Compound & Space group & System & Theory & Remark & Result & experiment \\
\hline
InAgMgTe$_{3}$ & Cm, No. 8 & at the lattice parameters of MgAgGaTe$_{3}$ & HSE03 & - & calculated energy gap 1.19 eV & - \\
Heusler TiMnCo$_{2}$ & - & - & WC & - & calculated energy gap 0.00 eV & - \\
SrAuZn2Si & Fmm2 & - & GGA-PBEsol & - & mean separation ⟨d⟩ between silicon and its 4 closest neighbors 2.503 Å & - \\
Ru$_{2}$CaP$_{2}$ & Fmmm, No. 69 & - & r2SCAN-L & - & near-Fermi-level density of states (DOS, window half-width ≈ 0.4 eV) 0.316 states/eV per atom & - \\
AlNiGe & F$\bar{4}$3m, No. 216 & under an applied pressure of 16 GPa & HSE & without LO-TO splitting & maximum zone-center phonon frequency (no LO-TO splitting) 346 cm^-1 & - \\
NbPtAg4 & F-43m & - & PET-OMat-S (machine-learned potential) & - & V/N 17.6 Å3/atom & - \\
MgSiO$_{3}$ & C2/m, No. 12 & under biaxial strain of +1.6% in the (001) plane & GGA-PBEsol & without LO-TO splitting & maximum zone-center phonon frequency (no LO-TO splitting) 1017 cm^-1 & unstrained MgSiO3 (R-3): highest zone-centre phonon 802 cm⁻¹ (powder, 293 K, Raman spectroscopy) \\
CuLa$_{2}$ & P$\bar{3}$m1, No. 164 & - & SOGGA & - & near-Fermi-level density of states (DOS, window half-width ≈ 0.2 eV) 1.046 states/eV per atom; ħω_p,c 4.122 eV; product of resistivity and electron mean free path along the c direction 12.65 10⁻¹⁶ Ω m² & - \\
SnAg$_{2}$Mg & P4/mmm, No. 123 & - & HSE & - & wavenumber of the lowest-lying optical phonon at the Brillouin zone centre (negative if imaginary) 72.12 cm^-1 & - \\
Ge$_{7}$C & Amm2, No. 38 & - & HISS & - & near-Fermi-level density of states (DOS, window half-width ≈ 0.2 eV) 0.036 states/eV per atom & - \\
InAlCu$_{2}$Nb$_{8}$ & P422, No. 89 & - & GGA-PBEsol & - & near-Fermi-level density of states (DOS, window half-width ≈ 0.4 eV) 0.870 states/eV per atom; VRH shear modulus G 78.03 GPa; Hill Young's modulus E$_{H}$ 203.6 GPa; maximum phonon frequency at Γ (simulation cell) 422.2 cm^-1; ΔH$_{mix}$ relative to Nb$_{4}$CuIn (I422) and Nb$_{4}$CuAl (I422) -9.417 meV/atom; Voigt-Reuss-Hill Poisson ratio ν$_{VRH}$ 0.304 & - \\
cubic CsGeBr3 & Pm-3m & - & r²SCAN & - & formation enthalpy -1.33 eV/atom & - \\
WTiSe$_{2}$Te$_{2}$ & P3m1, No. 156 & - & LDA & - & near-Fermi-level density of states (DOS, window half-width ≈ 0.2 eV) 0.369 states/eV per atom & - \\
SnO & Pca2$_{1}$, No. 29 & - & r2SCAN+rVV10 & - & theoretical density 5.880 g/cm^3; mean nearest-neighbor separation 2.102 Å; lattice constant a 5.343 Å; lattice constant b 5.618 Å; c lattice constant 5.069 Å; mean separation ⟨d⟩ between tin and its 3 closest neighbors 2.112 Å & SnO (P4/nmm): density 6.5 g/cm³ \\
CdBa$_{4}$Te$_{5}$ & I4/mmm, No. 139 & - & vdW-DF2 & - & formation enthalpy -1.54 eV/atom & - \\
GaCuV$_{4}$ & Cmmm, No. 65 & - & HSE & - & near-Fermi-level density of states (DOS, window half-width ≈ 0.2 eV) 0.766 states/eV per atom & - \\